1. β-cristobalite silicon dioxide (I-42d, tetragonal), biaxially strained by +4.5% in the (110) plane, cell otherwise fixed: Tersoff (force field) lowest optical phonon at the zone centre (negative if imaginary) 131.7 cm⁻¹
2. In3PSb2 (P3m1, trigonal): DFT-r2SCAN (remark: without LO-TO splitting) highest zone-center phonon 297 cm-1
3. In4AlP5 (I-4m2, tetragonal): DFT-HSE06 calculated band gap 1.78 eV [observed: Al0.2In0.8P (P63mc): band gap 1.8 eV (nanostructure, 300 K, broad cathodoluminescence peak assigned to the shell)]
4. Pt4NbV3 (I4/mmm): SevenNet-0 (machine-learned potential) (remark: without LO-TO splitting) highest zone-center phonon 199 cm-1
5. zirconium(IV) telluride (Fd-3m, cubic), at the lattice parameters of TiTe2: LDA (VWN) density of states within about 0.4 eV of the Fermi level 0.327 states/eV per atom
6. FeRuPt4 (Cmmm): PBEsol+SOC density of states within about 0.4 eV of the Fermi level 1.004 states/eV per atom, largest spin moment on one atom 2.894 μB, largest orbital moment on one atom, in size 0.024 μB
7. In3GaP2Sb2 (R3m, rhombohedral), (0001) plane strained biaxially by +2.4%: DFT-PBEsol (remark: without LO-TO splitting) highest zone-center phonon 329 cm-1
8. gallium(III) arsenide, +4.5% shear, axes [001] and [110]: DFT-HSE06 calculated smallest direct gap 1.063 eV, energy relative to the unstrained cell 8.634 meV/atom, shear stress 2.678 GPa [observed: unstrained GaAs (F-43m): band gap 1.42 eV (300 K)]
9. In2AlGa3N6 (P1, triclinic): r²SCAN+D3(BJ) (remark: doubtful: it includes the strain energy of another functional's geometry) formation energy -0.64 eV/atom
10. HfS2 (R-3m): r²SCAN+D3(BJ) volume 22.9 Å³/atom
11. In5N3P2 (R-3m): optPBE-vdW (remark: doubtful) density of states within about 0.2 eV of the Fermi level 0.255 states/eV per atom
12. Rb2K2BeAsP (R3m), -3% uniaxial strain along [11-20]: DFT-PBEsol (remark: without LO-TO splitting) highest zone-center phonon 824 cm-1
13. PdB (I4/mmm, tetragonal): DFT-r2SCAN density of states within about 0.2 eV of the Fermi level 0.260 states/eV per atom, mean Fermi velocity 4.856 10⁵ m/s, Drude plasma energy (mean over directions) 3.964 eV, Drude plasma energy (in the basal plane) 4.467 eV, Drude plasma energy (along c) 2.688 eV, resistivity times mean free path, ρλ (mean over directions) 19.88 10⁻¹⁶ Ω m²
14. TiPtAl (P63/mmc), +2.4% uniaxial strain along [11-20], other dimensions held: DFT-r2SCAN density of states within about 0.2 eV of the Fermi level 0.624 states/eV per atom, energy relative to the unstrained cell 8.157 meV/atom, uniaxial stress, positive in tension 6.887 GPa
15. GaAl4N5 (I4/m): DFT-HSE06 calculated band gap 4.86 eV
16. K2CoF2Br2 (C2/m, monoclinic), biaxially strained by +2% in the (001) plane, cell otherwise fixed: DFT-HSE06 lowest optical phonon at the zone centre (negative if imaginary) 55.50 cm⁻¹
17. MnCo2Pd (P4mm, tetragonal): DFT-r2SCAN (remark: doubtful: it relaxed to a cell whose proportions differ from the given one's by over 8%) density of states within about 0.2 eV of the Fermi level 0.792 states/eV per atom, mean Fermi velocity 2.592 10⁵ m/s, spin polarisation near the Fermi level -64.66 %, shear modulus (Hill average) 62.47 GPa, Young's modulus (Hill average) 165.2 GPa, elastic constant C11 187.6 GPa
18. Cu2ZnSnSeSTe2 (Cm, monoclinic): DFT-r2SCAN volume 24.9 Å³/atom
19. HfAu2 (I4/mmm, tetragonal): PET-OMAD-S (machine-learned potential) elastic constant C44 62.06 GPa, Poisson's ratio (Hill average) 0.398
20. SrMg2Cu (R3m, rhombohedral): SevenNet-l3i5 (machine-learned potential) elastic constant C44 13.24 GPa, Poisson's ratio (Hill average) 0.318, longitudinal speed of sound in a polycrystal 3.848 km/s, transverse speed of sound in a polycrystal 1.988 km/s, elastic Debye temperature 220.2 K
21. Sc2MnAuC (P4/mmm, tetragonal): MACE-MPA-0 (machine-learned potential) (remark: not the ground state) shear modulus (Hill average) 48.36 GPa, Young's modulus (Hill average) 122.9 GPa, elastic constant C11 168.9 GPa, elastic constant C12 38.48 GPa, elastic constant C13 54.36 GPa, elastic constant C33 172.0 GPa
22. CaWO4 (I41/a): DD-RSH-CAM calculated band gap 7.32 eV
23. NaAgIn2Se3Te (P1, triclinic): DFT-HSE06 formation energy -0.69 eV/atom
24. LaAuZnAl2 (I-4m2, tetragonal): SOGGA volume 19.9 Å³/atom
25. YCo2Si2 (I4/mmm, tetragonal): DFT-PBEsol (remark: without LO-TO splitting) highest zone-center phonon 416 cm-1
26. LaZrC (Pmmn): DFT-r2SCAN (remark: doubtful) Drude plasma energy (mean over directions) 3.000 eV
27. KLaTe2 (R3m, rhombohedral): DFT-PBEsol electron effective mass 0.65 m_e
28. Pt3Cd (Pm-3m, cubic), at the lattice parameters of Pt3Ag: HISS (remark: doubtful: differences from other cells or methods may come from unequal k-meshes, smearings or other settings; without LO-TO splitting) highest zone-center phonon 209 cm-1
29. Lu4C3 (I-43d, cubic): DFT-HSE06 calculated smallest direct gap 1.230 eV
30. TiRuNiAl (F-43m, cubic): DFT-r2SCAN formation energy -0.74 eV/atom
31. RuCoNiAl3 (P4mm, tetragonal), (001) plane strained biaxially by +1%: DFT-r2SCAN resistivity at 300 K 9.2 μΩ cm
32. Rb2Na2HfTe4 (C222, orthorhombic): rev-vdW-DF2 electron effective mass 1.12 m_e